Computed values

Rh2Cu3Zn3 in Pmmm
functional: r²SCAN
resistivity at 300 K (a): 6.5 μΩ cm
resistivity at 300 K (b): 7.3 μΩ cm
resistivity at 300 K (c): 7.1 μΩ cm

LaPd2In in P63/mmc, hexagonal
functional: r²SCAN
resistivity at 300 K (a): 16 μΩ cm
resistivity at 300 K (c): 41 μΩ cm

BaRh3Ga2 in P6/mmm
functional: r²SCAN
resistivity at 300 K (a): 32 μΩ cm
resistivity at 300 K (c): 5.9 μΩ cm

YMn6Ge6 in P6/mmm
functional: PBEsol
resistivity at 300 K (a): 61 μΩ cm
resistivity at 300 K (c): 100 μΩ cm

Nb5Cu4Si4 in I4/m
functional: r²SCAN
resistivity at 300 K (a): 41 μΩ cm
resistivity at 300 K (c): 28 μΩ cm

YNi2Al3 in P6/mmm, hexagonal
functional: r²SCAN
resistivity at 300 K (a): 20 μΩ cm
resistivity at 300 K (c): 9.5 μΩ cm

tetragonal MnCuAs
functional: PBEsol
resistivity at 300 K (a): 31 μΩ cm
resistivity at 300 K (c): 35 μΩ cm
experiment: MnCuAs (P4/nmm): resistivity 160 μΩ cm (film, in the basal plane, 300 K, dc transport)

tetragonal Heusler Rh2MnSb
functional: PBEsol
resistivity at 300 K (a): 21 μΩ cm
resistivity at 300 K (c): 8.9 μΩ cm

alpha-Np
functional: PBEsol with spin–orbit coupling
resistivity at 300 K (a): 100 μΩ cm
resistivity at 300 K (b): 100 μΩ cm
resistivity at 300 K (c): 90 μΩ cm
experiment: resistivity 122 μΩ cm (295 K), resistivity 122.1 μΩ cm (293 K)

La2Au6Si3 in P-62m
functional: PBEsol with spin–orbit coupling
resistivity at 300 K (a): 90 μΩ cm
resistivity at 300 K (c): 38 μΩ cm

Y3IrPt2Sn3 in P-62m, hexagonal
functional: PBEsol with spin–orbit coupling
resistivity at 300 K (a): 49 μΩ cm
resistivity at 300 K (c): 16 μΩ cm

CaHg2 in P6/mmm
functional: r²SCAN
resistivity at 300 K (a): 29 μΩ cm
resistivity at 300 K (c): 18 μΩ cm